First-principles data

InGaWO6 [P-42_1m], neutral Ga antisite on the W site (Ga(W)), supercell size: 36 atoms; DFT (PBEsol) (remark: doubtful: the moment doesn't fit the electron count, so bands are partly filled on this k-mesh); net spin moment of the cell: 2.401 μB; largest spin moment on one atom: 0.413 μB
PrAl2Si2 [P-3m1]; DFT (PBEsol); lattice constant a: 4.163 Å; lattice constant c: 6.769 Å; density: 4.103 g/cm³; mean distance to the nearest neighbour: 2.595 Å; shortest distance between two atoms: 2.498 Å [measured: a = 4.21, c = 6.842 Å (X-ray powder diffraction)]